IrBiSb (P21/c) / r²SCAN (remark: doubtful: the gap is so narrow that the bands may be crossed or inverted) / calculated smallest direct gap: 0.425 eV
TiSiC2 (P-4m2) / HSE / calculated smallest direct gap: 1.054 eV
Na2ZnPH (P21/m) / HSE12 / calculated smallest direct gap: 2.773 eV
Hg5SeTe4 (I-4), (100) surface, 20.3 Å film / DFT-LDA / calculated smallest direct gap: 0.397 eV
θ-Al2O3 (1 0 0) (C2/m), 11.5 Å thick film / HSE06@PBE / calculated smallest direct gap: 6.431 eV [observed: bulk Al2O3 (α (corundum), R-3c): band gap 9.0 eV (approximate value)]
Hf3Zr2S4Se6 (Cm), sheet, 1L nanosheet / sX-LDA / calculated smallest direct gap: 1.083 eV
CsRb4Br5 (0 0 1) (I4/mmm), 17.3 Å thick film / HSE / calculated smallest direct gap: 5.294 eV
YSeF (1 0 1) (P4/nmm), 10.1 Å thick film / HSE / calculated smallest direct gap: 2.620 eV
FrCuO2 (Cmcm), (100) surface, 13.7 Å film / HSE / calculated smallest direct gap: 3.125 eV
FeSeS (P21/c), (010) surface, 5.5 Å film / HISS / calculated smallest direct gap: 2.963 eV
Rb2KRhF6 (1 1 0) (Fm-3m), 12.6 Å thick film / GGA-PBEsol / calculated smallest direct gap: 1.813 eV
Ga3AlPAs3 (11-20) (P3m1), 4.0 Å thick film / HSE / calculated smallest direct gap: 2.659 eV
Li2Ba2SbBi (P-6m2), (11-20) surface, 12.3 Å film / HSE / calculated smallest direct gap: 0.972 eV
KBaSb (P63/mmc) / GW (G0W0@PBEsol) / calculated smallest direct gap: 0.939 eV
Cd4SSe3 (C2/m), (010) surface, 3.9 Å film / HSE / calculated smallest direct gap: 1.788 eV
In2HfO5 (Cmcm) / GW (G0W0@PBEsol) / calculated smallest direct gap: 3.909 eV
α-cristobalite SiO2 (P41212) / r2SCAN+D4 / calculated smallest direct gap: 6.435 eV [observed: SiO2 (P42/mnm): optical gap 8.75 eV (single crystal, 290 K, optical absorption threshold)]
Pd3Zn2O8 (C2/m) / HISS / calculated smallest direct gap: 3.675 eV / hole mass (harmonic mean over directions): 3.755 m_e
MgCuAs (P3m1), (11-20) surface, 6.2 Å film / HSE / calculated smallest direct gap: 0.833 eV
Mg3BN3 (P4/mmm) / DFT-LDA / calculated smallest direct gap: 0.506 eV
In2S3 (Cm) / HSE06+D3 / calculated smallest direct gap: 2.522 eV [observed: In2S3 (β, tetragonal, spinel type, I41/amd): smallest direct gap 2.03 eV]
PtS2Cl2 (C2/m), sheet, 2 layers / GW (G0W0@r2SCAN) / calculated smallest direct gap: 1.947 eV
RbNaPb2As2 (11-20) (P3m1), 10.7 Å thick film / HISS / calculated smallest direct gap: 0.832 eV
BaNCOI (0 0 1) (Pnma), 11.8 Å thick film / HSE12s / calculated smallest direct gap: 5.003 eV